Calculated properties

We ran DFT-PBEsol on the (110) surface of Sc2ZnAl (space group Fm-3m) (9.4 Å film) (remark: doubtful) and found that its electronic DOS in a window of about ±0.2 eV centered on the Fermi energy is 0.895 states/eV per atom.

We ran PBE+D3(BJ) on a sheet of VSSe (space group P3m1) (4 layers) and found that its electronic DOS in a window of about ±0.2 eV centered on the Fermi energy is 0.796 states/eV per atom.

When GaAlPSb (space group R3m) is calculated with DFT-PBEsol, the electronic DOS in a window of about ±0.2 eV centered on the Fermi energy is 0.039 states/eV per atom.

We ran rev-vdW-DF2 on Ru₂CoAl₃ (space group Cmmm) and found that its electronic DOS in a window of about ±0.2 eV centered on the Fermi energy is 0.732 states/eV per atom.

When TiSnS₂Se₂ (space group Pm) is calculated with PBE+D3(BJ), the electronic DOS in a window of about ±0.2 eV centered on the Fermi energy is 0.261 states/eV per atom.

We ran WC on a (110) film of PtAl2 (about 8 Å thick, with In for the outermost Al) and found that its electronic DOS in a window of about ±0.2 eV centered on the Fermi energy is 0.455 states/eV per atom.

When CuAl2-type diiron boride is calculated with DFT-PBEsol, the electronic DOS in a window of about ±0.2 eV centered on the Fermi energy is 0.826 states/eV per atom, the spin polarisation near the Fermi level is -11.89 % and the largest local magnetic moment (spin contribution) is 1.750 μB. Measurements on it find an ordered moment of 1.9 μB (tetragonal CuAl2-type, for Fe).

We ran DFT-PBE on CoCuAl (110) (space group F4̄3m) (7.9 Å thick) (remark: doubtful: the cells may differ in a second way, such as a distortion that only some of them made, so their differences needn't come from the stated change) and found that its electronic DOS in a window of about ±0.2 eV centered on the Fermi energy is 0.847 states/eV per atom, its spin polarisation near the Fermi level is -33.37 % and its largest local magnetic moment (spin contribution) is 1.342 μB.

We ran PW91 on the (110) surface of WNi (space group P4/mmm) (11.3 Å film) and found that its electronic DOS in a window of about ±0.2 eV centered on the Fermi energy is 0.926 states/eV per atom.

We ran DFT-PBE on the (110) surface of B2 CoFe (space group Pm-3m) (12.1 Å film) and found that its electronic DOS in a window of about ±0.2 eV centered on the Fermi energy is 0.646 states/eV per atom, its spin polarisation near the Fermi level is -48.00 % and its largest local magnetic moment (spin contribution) is 2.885 μB.

When a (110) film of NiPt (about 12 Å thick ({100} on the underlying cubic axes)) is calculated with DFT-PBE, the electronic DOS in a window of about ±0.2 eV centered on the Fermi energy is 1.509 states/eV per atom, the spin polarisation near the Fermi level is -56.61 % and the largest local magnetic moment (spin contribution) is 0.814 μB.

We ran revPBE on the (110) surface of Fe (space group Fm-3m) (6.0 Å film) (remark: doubtful) and found that its electronic DOS in a window of about ±0.2 eV centered on the Fermi energy is 1.909 states/eV per atom.

When a (001)-cut slab of nickel(II) oxide (slab thickness of about 10 Å) is calculated with DFT (LDA) (remark: doubtful), the electronic DOS in a window of about ±0.2 eV centered on the Fermi energy is 1.083 states/eV per atom.

We ran DFT-PBE on beta-tin (110) (6.2 Å thick) and found that its electronic DOS in a window of about ±0.2 eV centered on the Fermi energy is 0.947 states/eV per atom.

When an atomically thin sheet of ordered Hf₀.₅Ti₀.₅Se₂ (space group C2/m) (thickness of 2 layers) is calculated with rVV10, the electronic DOS in a window of about ±0.2 eV centered on the Fermi energy is 0.199 states/eV per atom.

When TaMo₃N₄ (101̄0) (space group P3̄m1) (12.3 Å thick) is calculated with DFT-PBEsol, the electronic DOS in a window of about ±0.2 eV centered on the Fermi energy is 0.464 states/eV per atom.

When gold monosulfide (space group P6₃mc) is calculated with DFT-PBEsol, the electronic DOS in a window of about ±0.2 eV centered on the Fermi energy is 0.697 states/eV per atom and the average Fermi velocity is 4.652 10⁵ m/s.

We ran DFT-PBEsol on PdNiTe₄ (010) (space group C2/m) (8.0 Å thick) and found that its electronic DOS in a window of about ±0.2 eV centered on the Fermi energy is 0.634 states/eV per atom.

We ran DFT (LDA) on CaC2-type lanthanum dicarbide (110) (8.4 Å thick) and found that its electronic DOS in a window of about ±0.2 eV centered on the Fermi energy is 0.279 states/eV per atom.

When hexagonal close-packed lutetium (0001) (13.4 Å thick) is calculated with PBEsol+SOC, the electronic DOS in a window of about ±0.2 eV centered on the Fermi energy is 2.122 states/eV per atom.

When Ti₂NCl (101̄0) (space group P3̄m1) (7.9 Å thick) is calculated with DFT-PBE, the electronic DOS in a window of about ±0.2 eV centered on the Fermi energy is 0.576 states/eV per atom.

When SnCdTe₂ (space group R3̄m) is calculated with DFT-PBEsol, the electronic DOS in a window of about ±0.2 eV centered on the Fermi energy is 0.278 states/eV per atom and the average Fermi velocity is 6.664 10⁵ m/s.

We ran PBE+rVV10L on titanium nitride (001) (8.5 Å thick) and found that its electronic DOS in a window of about ±0.2 eV centered on the Fermi energy is 0.576 states/eV per atom.

When L21 ZrCo₂Sn is calculated with DFT-PBEsol, the electronic DOS in a window of about ±0.2 eV centered on the Fermi energy is 0.327 states/eV per atom, the average Fermi velocity is 3.410 10⁵ m/s and the largest local magnetic moment (spin contribution) is 1.045 μB.

When TaSnS₂Se₂ (space group Pm) is calculated with DFT (LDA), the electronic DOS in a window of about ±0.2 eV centered on the Fermi energy is 0.418 states/eV per atom.

We ran DFT-PBE on LiCoAs (100) (space group P4/nmm) (3.8 Å thick) and found that its electronic DOS in a window of about ±0.2 eV centered on the Fermi energy is 0.766 states/eV per atom, its spin polarisation near the Fermi level is -56.28 % and its largest local magnetic moment (spin contribution) is 0.759 μB.

When Na₂FeCdAs₂ (001) (space group P4̄m2) (21.6 Å thick) is calculated with DFT-PBEsol, the electronic DOS in a window of about ±0.2 eV centered on the Fermi energy is 0.730 states/eV per atom, the spin polarisation near the Fermi level is -69.14 % and the largest local magnetic moment (spin contribution) is 2.953 μB.

When MoRuN₂ (112̄0) (space group P6₃/mmc) (4.3 Å thick) is calculated with r²SCAN+rVV10, the electronic DOS in a window of about ±0.2 eV centered on the Fermi energy is 0.735 states/eV per atom.

We ran DFT (LDA) on an atomically thin sheet of Sr₂CuO₂I₂ (space group I4/mmm) (thickness of 2 layers) (remark: doubtful) and found that its electronic DOS in a window of about ±0.2 eV centered on the Fermi energy is 0.172 states/eV per atom.

When ordered Ga₀.₅Al₀.₅ (space group R3̄m) is calculated with optB86b-vdW, the electronic DOS in a window of about ±0.2 eV centered on the Fermi energy is 0.411 states/eV per atom and the average Fermi velocity is 13.97 10⁵ m/s.

When the (100) surface of SrPdZnSi2 (space group I-4m2) (8.5 Å film) is calculated with DFT (LDA), the electronic DOS in a window of about ±0.2 eV centered on the Fermi energy is 0.421 states/eV per atom.

We ran DFT (LDA) on ThCu₂Si₂ (100) (space group I4/mmm) (8.2 Å thick) and found that its electronic DOS in a window of about ±0.2 eV centered on the Fermi energy is 0.505 states/eV per atom.